Computed values

Compound, Symmetry, Case, Functional, Remark, Result, measured
tetragonal MgHfAl2, "P4/mmm, No. 123", "neutral Mg vacancy, 32-site supercell, all Δμ = 0 relative to the elemental phases", MACE-MPA-0 (machine-learned potential), -, formation energy E_f 1.27 eV, -
monoclinic MgCd4S2Se3, "Cm, No. 8", "In substitutional on Cd (site 2 of 4), site fraction 1/12", HSE06 hybrid DFT, doubtful: it includes the strain energy of another functional's geometry, energy of substitution 1.16 eV, -
Chevrel-phase NaMo6Se8, -, "S substitutional on Se (next to 4 Mo), site fraction 1/16", SevenNet-l3i5 (machine-learned potential), -, energy of substitution -0.29 eV, -
M'-type lutetium tantalate, -, -, r2SCAN meta-GGA, -, V/N 12.0 Å3/atom, volume 11.92 Å³/atom (diffraction)
monoclinic Ca2GaAl2, "C2/m, No. 12", "neutral antisite Ga on the Al sublattice (9-fold site), 30-site supercell, all Δμ = 0 relative to the elemental phases", HSE06 hybrid DFT, doubtful: it includes the strain energy of another functional's geometry, formation energy E_f -0.51 eV, -
tetragonal SrCoNiP2, "I-4m2, No. 119", -, HSEsol, -, net magnetic moment μ 0.37 μB/atom, -
WPt4, I4/m, "(110) surface, 13.2 Å film", DFT (PBEsol), -, E_surf 2.59 J/m^2, -
Y3Sb2Te, -, "slab cut parallel to the (10-10) plane, ~11 Å slab cut parallel to the {211} planes of the cubic parent structure", DFT (PBEsol), -, workfunction 3.77 eV, -
BeTe, F-43m, "Pd substituting for Be, 1 in 27", r2SCAN+rVV10, doubtful, total spin magnetic moment of the cell 2 μ_B, -
RbCuF3, P4/mbm, -, r2SCAN meta-GGA, -, a 5.924 Å; cell parameter along the c axis 3.966 Å, -
trigonal Cd6Zn2SSe7, "P3m1, No. 156", "neutral S self-interstitial, 48-site supercell, all Δμ = 0 relative to the elemental phases", r2SCAN meta-GGA, -, formation energy E_f 0.96 eV, -
orthorhombic CsK2CdF5, "Immm, No. 71", "neutral Cd vacancy, 36-site supercell, all Δμ = 0 relative to the elemental phases", DFT (PBEsol), -, formation energy E_f 7.24 eV, -
(11-20) rhombohedral NiCuF6 surface, "R-3, No. 148", thickness t = 4.9 Å, DFT (PBEsol), -, conduction band minimum below the vacuum level 8.59 eV, -
LaPdCuSn2, P4/nmm, "(100) surface, 4.5 Å film", MACE-MPA-0 (machine-learned potential), -, E_surf 0.80 J/m^2, -
NiAu6Cu5, Immm, "(001) surface, 11.9 Å film", DFT-LDA, -, N(E) within ~0.2 eV of EF 0.372 states/eV per atom, -
rhombohedral potassium hexafluoroiridate(V) (KIrF6), "R-3m, No. 166", -, SevenNet-0 (machine-learned potential), -, lowest optical phonon frequency at Γ (imaginary shown as negative) -40.68 cm-1, -